Simulation summary

MnTe (space group P63/mmc) by MACE-MPA-0 (machine-learned potential) -> mean atomic volume 23.9 Å^3/atom [observed: volume 24.89 Å³/atom (diffraction)]
tetragonal SrTiO3 by LDA -> static dielectric constant κ 312.0 [observed: static permittivity 20000 (tetragonal perovskite, 4 K, low-temperature saturation value, quantum paraelectric)]